Calculated properties

## V5Al3 (space group I-4m2), (100) surface, 7.4 Å film
PET-OMAD-S (machine-learned potential) results
surface energy: 2.19 J/m²

## Ag2SiSe3 (space group P21/c), (010) surface, 3.4 Å film
DFT-PBEsol results
ionization potential: 5.35 eV

## monoclinic Y$_3$Cu$_7$Zn$_2$ (space group C2/m), neutral V$_{Y}$ (16-fold site), 36-atom cell, from the pure elements
DFT-r2SCAN results
defect formation energy: 1.53 eV

## CrNiMo2B2 (space group Pnc2)
PET-OMat-S (machine-learned potential) results
transverse speed of sound in a polycrystal: 3.783 km/s
elastic Debye temperature: 570.5 K

## rhombohedral Pt$_2$NiAg (space group R-3m)
DFT-PBEsol results
remark: without LO-TO splitting
top optical phonon: 253 cm⁻¹

## rhombohedral Te$_3$As$_4$ (space group R-3m)
DFT-r2SCAN results
remark: doubtful
density of states within about 0.4 eV of the Fermi level: 0.220 states/eV per atom

## InAl4N5 (space group I-4), (100) surface, 7.1 Å film
HISS results
theoretical smallest direct gap: 2.509 eV
expt.: Al0.8In0.2N (alloy, P63mc): band gap = 4.24 eV (film, along c, 300 K, spectroscopic ellipsometry)

## ilmenite-type CuVO3 (space group R-3)
RS-DDH results
theoretical widest gap near the Fermi level: 1.053 eV
theoretical gap between filled and empty levels: 1.053 eV

## Pd$_2$AuZn, slab model of the (110) surface, about 9 Å thick, with Cu for the outermost Au
DFT-HSE06 results
density of states within about 0.2 eV of the Fermi level: 0.187 states/eV per atom

## rhombohedral PtAuAg$_2$ (space group R-3m)
EAM (force field) results
elastic constant C44: 30.09 GPa
Poisson's ratio (Hill average): 0.377
longitudinal speed of sound in a polycrystal: 3.670 km/s
transverse speed of sound in a polycrystal: 1.631 km/s
elastic Debye temperature: 217.1 K

## orthorhombic Ga$_4$AlP$_2$As$_3$ (space group Imm2), Bi$_{As}$ (site 2 of 3), 1 in 15
DFT (LDA) results
remark: doubtful: it includes the strain energy of another functional's geometry
substitution energy: 1.44 eV

## orthorhombic Cd$_4$SSe$_2$Te (space group Pma2), neutral Te$_{Se}$ (site 1 of 2), 32-atom cell
DFT-HSE06 results
theoretical widest gap near the Fermi level: 1.323 eV
theoretical gap between filled and empty levels: 1.323 eV

## monoclinic Mg$_2$TeO$_5$ (space group C2/c), Sb$_{Mg}$, 1 in 12
DFT (LDA) results
net spin moment of the cell: 1 μB
largest spin moment on one atom: 0.212 μB

## YZrAs, (100) film, about 8 Å thick (on the ordered crystal's own axes)
DFT-r2SCAN results
density of states within about 0.2 eV of the Fermi level: 1.100 states/eV per atom

## (010)-oriented orthorhombic MgZnSe$_2$ surface (space group Pmc2$_1$), 7.1 Å film
r2SCAN+D3(BJ)+SOC results
theoretical smallest direct gap: 2.854 eV

## rhombohedral Sn$_2$O$_3$ (tin sesquioxide) (space group R-3), 2D sheet, 1 layer
SOGGA results
hole mass (harmonic mean over directions): 1.199 m_e